Computed values

Q: What does r²SCAN give for orthorhombic Sr-Zn-Al compound Sr2ZnAl in Amm2?
A: The incompressibility is 29 GPa.

Q: What does HSE give for K2NiF4-type CaNdAlO4 in I4mm (remark: 4f levels left out)?
A: The calculated band gap Eg is 4.7 eV.

Task: estimate the Meep, on r2SCAN result for rhombohedral LaGdO2 (lanthanum gadolinium oxide) in R-3m.
Answer: dense-line contrast of the mask 99.9 % and two-pitch best-focus delta of the mask 16.4 nm

Q: What does r²SCAN give for monoclinic K2In2SnO6 (potassium indium tin oxide) in C2/m?
A: The volume per atom is 15 Å³/atom.

Q: What does GGA-PBEsol give for Ni2N in P4/mmm?
A: The intrinsic resistivity at 300 K is 43 μΩ cm.

Task: estimate the an optimally tuned hybrid (PBE-based) result for monoclinic CuScSe2 (copper scandium selenide) in C2/m.
Answer: tuned fraction of short-range exact exchange 31.6 % and spread Ω of the Wannier function used in the optimal tuning 2.52 Å²

Q: What does r2SCANh give for InGa3N4 in Cm?
A: The calculated band gap Eg is 2.1 eV.
As measured, InGa3N4 (alloy, P63mc) has a band gap of 2.55 eV (film, 105 nm, 295 K, optical transmission).

Task: estimate the HSE result for LuGaN2 in Pna21.
Answer: calculated min. direct gap 3.62 eV, ρ 8.20 g/cc and decomposition energy ΔEd (compound minus competing phases) 180 meV/atom

Task: estimate the r2SCAN+rVV10 result for orthorhombic ZrCoP (zirconium cobalt phosphide) in Pnma.
Answer: volume per atom 14 Å³/atom

Task: estimate the GGA-PBEsol result for hexagonal Sr-Ni-Ir compound SrNi2Ir3 in P6/mmm.
Answer: shear modulus G 89 GPa and modulus of elasticity in tension 233 GPa

Task: estimate the linear response in r2SCAN result for orthorhombic ScTaC (scandium tantalum carbide) in Pmmn.
Answer: λep 0.25

Q: What does r²SCAN give for tetragonal ErFe2Ge2 (erbium iron germanide) in I4/mmm (remark: 4f moments left out)?
A: The maximum local magnetic moment is 2.75 μ_B, the saturation magnetization is 0.75 T, the magnitude of the spin polarization at the Fermi level is 3 % and the energy by which FM order is favored over the best competing order is 35 meV per magnetic atom.